With DFT-PBEsol, we obtain for LiF [Fm-3m] (remark: without LO-TO splitting) a highest-frequency Γ mode without LO–TO splitting of 315 cm-1. Experimentally, it has a highest zone-centre phonon of 305.2 cm⁻¹. With DFT-PBEsol, we obtain for NaInSe<sub>2</sub> [I4/mcm, #140] (remark: without LO-TO splitting) a highest-frequency Γ mode without LO–TO splitting of 235 cm-1. Calculations on NbMo<sub>3</sub> [Cmmm, #65] with PET-OMAD-S (machine-learned potential) (remark: without LO-TO splitting) yield a highest-frequency Γ mode without LO–TO splitting of 251 cm-1. Calculations on fluorite-type PtSn<sub>2</sub> with DFT-PBEsol (remark: without LO-TO splitting) yield a highest-frequency Γ mode without LO–TO splitting of 144 cm-1. With DFT-PBEsol, we obtain for 2H-copper gallium oxide [P6<sub>3</sub>/mmc, #194] (remark: without LO-TO splitting) a highest-frequency Γ mode without LO–TO splitting of 755 cm-1. When CuGaO2 (rhombohedral delafossite, R-3m) is measured, the highest zone-centre phonon is 729 cm⁻¹ (Raman spectroscopy). With DFT (LDA), we obtain for TlYS<sub>2</sub> [R-3m, #166] (remark: without LO-TO splitting) a highest-frequency Γ mode without LO–TO splitting of 272 cm-1. With PET-OMAD-S (machine-learned potential), we obtain for tetragonal lanthanum vanadate [I4<sub>1</sub>/amd, #141] (remark: without LO-TO splitting) a highest-frequency Γ mode without LO–TO splitting of 842 cm-1. In experiments on LaVO4 (monoclinic monazite, P21/c), the highest zone-centre phonon is 874.1 cm⁻¹ (powder, 300 K, Raman spectroscopy). With DFT-PBEsol, we obtain for alpha-beryllium oxide (remark: without LO-TO splitting) a highest-frequency Γ mode without LO–TO splitting of 872 cm-1. When it is measured, the highest zone-centre phonon is 1097 cm⁻¹ (bromellite, Raman). With PET-OMAD-S (machine-learned potential), we obtain for wurtzite cadmium selenide [P6<sub>3</sub>mc, #186] (at 1 GPa) (remark: without LO-TO splitting) a highest-frequency Γ mode without LO–TO splitting of 190 cm-1. Calculations on Rb<sub>3</sub>Sb (rubidium antimonide) [Fm-3m, #225] (on the lattice of K3Sb) with DFT-PBEsol (remark: without LO-TO splitting) yield a highest-frequency Γ mode without LO–TO splitting of 99 cm-1. Calculations on Mo<sub>2</sub>RhAl<sub>5</sub> [P4/mmm, #123] with DFT-r2SCAN (remark: without LO-TO splitting) yield a highest-frequency Γ mode without LO–TO splitting of 375 cm-1. Calculations on KI [Fm-3m] (at 2 GPa) with PET-OMAD-S (machine-learned potential) (remark: without LO-TO splitting) yield a highest-frequency Γ mode without LO–TO splitting of 127 cm-1. Experimentally, KI (Fm-3m) has a highest zone-centre phonon of 101 cm⁻¹ (film, far-infrared transmission). Calculations on ordered Cd<sub>0.5</sub>Hg<sub>0.5</sub>S [P-4m2, #115] with DFT-PBEsol (remark: without LO-TO splitting) yield a highest-frequency Γ mode without LO–TO splitting of 279 cm-1. With DFT-PBEsol, we obtain for ZrVN [P4/nmm, #129] (remark: without LO-TO splitting) a highest-frequency Γ mode without LO–TO splitting of 523 cm-1. Calculations on Ca<sub>3</sub>BN<sub>3</sub> [P4/mmm, #123] with DFT-PBEsol (remark: without LO-TO splitting) yield a highest-frequency Γ mode without LO–TO splitting of 1699 cm-1. With DFT-r2SCAN, we obtain for Zr<sub>2</sub>VN<sub>3</sub> [P-3m1, #164] (remark: doubtful; without LO-TO splitting) a highest-frequency Γ mode without LO–TO splitting of 550 cm-1. With DFT-PBEsol, we obtain for antiperovskite Sc<sub>3</sub>InC (remark: without LO-TO splitting) a highest-frequency Γ mode without LO–TO splitting of 451 cm-1. With PET-OMAD-S (machine-learned potential), we obtain for KLaS<sub>2</sub> (potassium lanthanum sulfide) [R-3m, #166] (remark: without LO-TO splitting) a highest-frequency Γ mode without LO–TO splitting of 226 cm-1. With DFT-PBEsol, we obtain for HfVB<sub>2</sub> [P4/mmm, #123] (remark: without LO-TO splitting) a highest-frequency Γ mode without LO–TO splitting of 730 cm-1. With DFT-PBEsol, we obtain for K<sub>2</sub>MgI<sub>4</sub> [I4/mmm, #139] (remark: without LO-TO splitting) a highest-frequency Γ mode without LO–TO splitting of 197 cm-1. With PET-OMAD-S (machine-learned potential), we obtain for rock-salt scandium monosulfide (at 7.5 GPa) (remark: without LO-TO splitting) a highest-frequency Γ mode without LO–TO splitting of 372 cm-1. With DFT-r2SCAN, we obtain for MoAl<sub>3</sub> [Pm-3m, #221] (remark: without LO-TO splitting) a highest-frequency Γ mode without LO–TO splitting of 355 cm-1. Calculations on NbPd<sub>2</sub> [Immm, #71] with PET-OMAD-S (machine-learned potential) (remark: without LO-TO splitting) yield a highest-frequency Γ mode without LO–TO splitting of 196 cm-1. With PET-OMAD-S (machine-learned potential), we obtain for B2 ScAg [Pm-3m, #221] (+3% uniaxial strain along [001], other dimensions held) (remark: without LO-TO splitting) a highest-frequency Γ mode without LO–TO splitting of 162 cm-1. With DFT-r2SCAN, we obtain for RuIrAgCu [P3m1, #156] (remark: without LO-TO splitting) a highest-frequency Γ mode without LO–TO splitting of 255 cm-1. With DFT-PBEsol, we obtain for TiTaVAl5 [P4/mmm] (remark: without LO-TO splitting) a highest-frequency Γ mode without LO–TO splitting of 351 cm-1. Calculations on layered LiCoO2 [R-3m] with DFT-PBEsol (remark: without LO-TO splitting) yield a highest-frequency Γ mode without LO–TO splitting of 587 cm-1. In the lab, it shows a highest zone-centre phonon of 595 cm⁻¹ (rhombohedral layered, Raman spectroscopy). With DFT-PBEsol, we obtain for CdZn<sub>2</sub>S<sub>3</sub> [P3m1, #156] (remark: without LO-TO splitting) a highest-frequency Γ mode without LO–TO splitting of 339 cm-1. With DFT-PBEsol, we obtain for O3-NaRhO<sub>2</sub> (-1.5% biaxial strain in the (0001) plane) (remark: without LO-TO splitting) a highest-frequency Γ mode without LO–TO splitting of 528 cm-1. With EAM (force field), we obtain for PtCuAl [P3m1] (remark: doubtful: it relaxed to a cell whose proportions differ from the given one's by over 8%; without LO-TO splitting) a highest-frequency Γ mode without LO–TO splitting of 281 cm-1. With PET-OMat-S (machine-learned potential), we obtain for PdCu2Sn [P-6m2] (remark: without LO-TO splitting) a highest-frequency Γ mode without LO–TO splitting of 261 cm-1. With DFT-PBE, we obtain for rock-salt lead telluride (remark: without LO-TO splitting) a highest-frequency Γ mode without LO–TO splitting of 31 cm-1. In experiments on it, the highest zone-centre phonon is 18 cm⁻¹ (rock salt, 5 K, optical spectroscopy).